{"compound": "Ge₂Sb₂Se₅", "space_group": "P3̄m1, No. 164", "method": "optB86b-vdW", "volume per atom [A^3/atom]": 25}
{"compound": "KCu3Te2", "space_group": "C2/m", "expt.": "volume 23.66 Å³/atom (diffraction)", "method": "r2SCAN", "volume per atom [A^3/atom]": 24}
{"compound": "Mg3Pd4Tl", "space_group": "Im-3m", "method": "r2SCAN", "volume per atom [A^3/atom]": 16}
{"compound": "NbO2I", "space_group": "Ama2", "method": "vdW-DF-cx", "volume per atom [A^3/atom]": 19}
{"compound": "CsCuF₄", "space_group": "P4/mmm, No. 123", "method": "r2SCAN+rVV10", "volume per atom [A^3/atom]": 15}
{"compound": "TiReTc", "space_group": "P4/mmm, No. 123", "method": "r2SCAN", "volume per atom [A^3/atom]": 15}
{"compound": "Li₈TiS₆", "space_group": "P6₃cm, No. 185", "method": "r2SCAN", "volume per atom [A^3/atom]": 18}
{"compound": "HgAlCl₄", "space_group": "P1̄, No. 2", "method": "r2SCAN+rVV10", "volume per atom [A^3/atom]": 26}
{"compound": "Li₂FeInO₄", "space_group": "Amm2, No. 38", "method": "r2SCAN", "volume per atom [A^3/atom]": 12}
{"compound": "NaAlSiS₄", "space_group": "I4̄, No. 82", "method": "PBEsol", "volume per atom [A^3/atom]": 22}
{"compound": "KRhO₂", "space_group": "P6₃/mmc, No. 194", "method": "r2SCAN", "volume per atom [A^3/atom]": 13}
{"compound": "LiAgGe₂Te₃", "space_group": "R3m, No. 160", "method": "r2SCAN+rVV10", "volume per atom [A^3/atom]": 25}
{"compound": "P₂TeO₇", "space_group": "P1̄, No. 2", "method": "rev-vdW-DF2", "volume per atom [A^3/atom]": 13}
{"compound": "LiMoN₂H", "space_group": "P3m1, No. 156", "method": "vdW-DF3-opt2", "volume per atom [A^3/atom]": 10}
{"compound": "Mg₆GaAl₂", "space_group": "P6̄2m, No. 189", "method": "r2SCAN", "volume per atom [A^3/atom]": 20}
{"compound": "Na₅PdSb₂", "space_group": "R3̄m, No. 166", "method": "r2SCAN", "volume per atom [A^3/atom]": 26}
{"compound": "Rb₂ZnSnS₄", "space_group": "I4̄, No. 82", "method": "PBEsol", "volume per atom [A^3/atom]": 28}
{"compound": "Ba2TaO3N", "space_group": "Immm", "method": "r2SCAN+rVV10", "volume per atom [A^3/atom]": 16}
{"compound": "CsBaBi", "space_group": "P63/mmc", "method": "r2SCAN+rVV10", "volume per atom [A^3/atom]": 43}
{"compound": "elpasolite Cs2NaLaBr6", "space_group": "Fm-3m", "method": "PBEsol", "volume per atom [A^3/atom]": 38}
{"compound": "Sc₂MgAu", "space_group": "Fm3̄m, No. 225", "method": "PBEsol", "volume per atom [A^3/atom]": 20}
{"compound": "AlPS₄", "space_group": "P4̄2c, No. 112", "expt.": "AlPS4 (P222): volume 23.99 Å³/atom (diffraction)", "method": "r2SCAN+rVV10", "volume per atom [A^3/atom]": 24}
{"compound": "As₂S₃", "space_group": "Cmc2₁, No. 36", "expt.": "As2S3 (P21/c): volume 23.38 Å³/atom (diffraction)", "method": "r2SCAN+rVV10", "volume per atom [A^3/atom]": 25}
{"compound": "TiBF", "space_group": "Cmcm, No. 63", "method": "r2SCAN+rVV10", "volume per atom [A^3/atom]": 11}